DFT results

Within PET-OMAD-S (machine-learned potential), Ag₃TaSe₂Te₂ in Cmm2, No. 35 is found to have a volume of 30 Å³ per atom.
CsInCl2 in R-3m was studied in LDA, where its lowest optical phonon at the zone centre (negative if imaginary) equals 38.69 cm⁻¹.
Within HSEsol, 2H-gold is found to have a calculated band gap of 0.0 eV. In the lab, Au (Fm-3m) shows a band gap of 0 eV (a metal, no gap).
MgNi in P4/mmm, No. 123 was studied in LDA, where its lowest optical phonon at the zone centre (negative if imaginary) equals 281.6 cm⁻¹.
Within GGA-PBEsol, Fe₂AlGe in Fm3̄m, No. 225 (remark: without LO-TO splitting) is found to have a highest zone-center phonon of 357 cm⁻¹.
Ga₆AlP₃Sb₄ in R3m, No. 160 was studied in HISS, where its calculated smallest direct gap equals 0.242 eV.
Within MACE-MPA-0 (machine-learned potential), Mo₃Ag in Pm3̄n, No. 223 (remark: without LO-TO splitting) is found to have a highest zone-center phonon of 180 cm⁻¹.
CsKIn2Pb2 in P4mm was studied in HISS (remark: without LO-TO splitting), where its highest zone-center phonon equals 130 cm⁻¹.